Computed values

With SevenNet-0 (machine-learned potential), we obtain for W3PtSi5 [Imm2] a compression modulus of 198 GPa. With PBE, we obtain for Co2Ni2GeSi3 [Pm] a formation enthalpy of -0.4 eV/atom. With PBE, we obtain for HfWO5 [Pmn2_1] (-1.5% uniaxial strain along [001]) a strain energy Es of 2.084 meV atom⁻¹ and a uniaxial tensile stress (negative in compression) of -2.940 GPa. Calculations on SnSiO4 [C222_1] (+1.6% uniaxial strain along [100]) with PBE (remark: without LO-TO splitting) yield a highest phonon wavenumber at q = 0 (without LO–TO splitting) of 1023 cm^-1. Calculations on Na2LiF3 [P-3m1] (-2% biaxial strain in the (0001) plane) with PBE yield a calculated band gap of 6.7 eV. As measured, unstrained BN (P-6m2) has an optical gap of 6.04 eV (deep-UV cryogenic micro-photoluminescence of the exciton). With PBE, we obtain for boron nitride (BN) [P-6m2] (+0.75% shear strain between [1-100] and [0001]) a calculated band gap of 4.3 eV. With PET-MAD-S 1.6 (machine-learned potential), we obtain for Sb4GaVSe10 [Cm] a lowest zone-centre optic mode frequency (negative when imaginary) of 12.57 cm^-1. Calculations on Mg10Al3In [Cm] with PBE yield a calculated band gap of 0.0 eV. Calculations on SiGe7 [P3m1] with HSE06 yield a calculated band gap of 0.5 eV. When YAl2 (Fd-3m) is measured, the C11 is 171 GPa. With PBEsol, we obtain for C15 yttrium dialuminide a density of states within about 0.2 eV of the Fermi energy of 0.595 states/eV per atom, a GH of 63.50 GPa, a Young's modulus E in the Hill approximation of 151.5 GPa, an elastic stiffness coefficient c11 of 179.1 GPa, an elastic stiffness coefficient c12 of 33.74 GPa and an elastic stiffness coefficient c44 of 58.03 GPa. Calculations on MgScYO4 [Aem2] (at 3 GPa) with PBE yield a calculated Eg^dir of 3.659 eV. With r2SCAN, we obtain for Zr4IrCu3 [P4/mmm] a density of states within about 0.2 eV of the Fermi energy of 0.955 states/eV per atom. With PBEsol, we obtain for CdZnS2 [P3m1] a lowest zone-centre optic mode frequency (negative when imaginary) of 56.55 cm^-1 and a mean electronic dielectric constant ε∞ of 6.189. With PBE0@PBE, we obtain for dilithium metasilicate (Li2SiO3) [Cmc2_1] (-3.6% biaxial strain in the (001) plane) a calculated band gap of 8.3 eV. Calculations on Mn2OS [P2_1/m] with PBEsol yield a total magnetic moment per atom of 0.0 μB/atom. With CHGNet 0.3.0 (machine-learned potential), we obtain for Ag2PdSn [Pm] (-1.5% biaxial strain in the (100) plane) (remark: doubtful: it relaxed to a cell whose proportions differ from the given one's by over 8%) an average volume per atom of 19 A^3/atom. In experiments on TiO2 (P42/mnm), the volume is 10.41 Å³/atom (diffraction). Calculations on rutile (titania) with r2SCAN yield an average volume per atom of 10 A^3/atom. Calculations on TiVO4 [I-4m2] (-3.6% uniaxial strain along [001], other dimensions held) with MACE-MPA-0 (machine-learned potential) yield a strain energy Es of 9.282 meV atom⁻¹ and a uniaxial tensile stress (negative in compression) of -7.156 GPa. Measurements on HgGa2Se4 (I-4) find a band gap of 1.95 eV (300 K, unpolarized, optical absorption). With HSE06@PBE, we obtain for defect chalcopyrite mercury selenogallate a calculated band gap of 1.8 eV. Calculations on V5Pd9P7 [Amm2] with PBE yield a formation enthalpy of -0.5 eV/atom. When NaF (Fm-3m) is measured, the volume is 12.49 Å³/atom (341 K, diffraction). Calculations on rock-salt sodium fluoride [Fm-3m] with PBE+D3 yield an average volume per atom of 12 A^3/atom. Calculations on In2GaAlSb4 [Fmm2] (+1.5% biaxial strain in the (001) plane, other dimensions held) with PBE yield a strain energy Es of 4.013 meV atom⁻¹ and a ⟨σ∥⟩ (tension positive) of 1.296 GPa. With PBE, we obtain for CoPtNi6 [P4/mmm] a density of states within about 0.2 eV of the Fermi energy of 1.502 states/eV per atom, a degree of spin polarisation around EF of -74.22 % and a maximum local spin moment of 1.826 Bohr magnetons. With rev-vdW-DF2, we obtain for Ge4SSe3 [Pmc2_1] (-3% uniaxial strain along [100]) an average volume per atom of 23 A^3/atom. With PBEsol, we obtain for In3AsSb2 [Imm2] a Debye temperature from elastic constants of 206.7 K. With PBE, we obtain for Y3ScAu4 [Im-3m] a lowest zone-centre optic mode frequency (negative when imaginary) of -26.14 cm^-1. Experimentally, MgTa2O6 (P42/mnm) has an optical gap of 4.28 eV (at an unstated temperature, from the absorption edge in transmission, on a single crystal). Calculations on magnesium ditantalate (MgTa2O6) [P4_2/mnm] (+1.6% uniaxial strain along [001]) with HSE06@PBE yield a calculated band gap of 4.8 eV. Calculations on tetragonal BaTiO3 [P4mm] with LDA yield a lowest zone-centre optic mode frequency (negative when imaginary) of -99.25 cm^-1. With LDA, we obtain for BFN (Ba2FeNbO6) [P4/mmm] (+3% biaxial strain in the (001) plane) (remark: not the ground state) a density of states within about 0.2 eV of the Fermi energy of 0.310 states/eV per atom, a degree of spin polarisation around EF of -34.62 % and a maximum local spin moment of 3.136 Bohr magnetons. With PBEsol, we obtain for ZnAl [Fd-3m] (on the lattice of LiAl) an avg. Fermi velocity vF of 13.35 10⁵ m/s, an isotropically averaged Drude plasma energy of 12.09 eV and a mean ρ0 × λ over crystal directions of 5.301 10⁻¹⁶ Ω m². Calculations on Ti2TaWN4 [P3m1] with PBEsol yield a density of states within about 0.2 eV of the Fermi energy of 0.400 states/eV per atom. Calculations on CsYZr2O6 [P4/mmm] (on the lattice of CsYTi2O6) with PBE yield a mean nearest-neighbor separation of 2.127 Å and a mean distance d_avg of the 6 nearest atoms from the Zr site of 2.005 Å.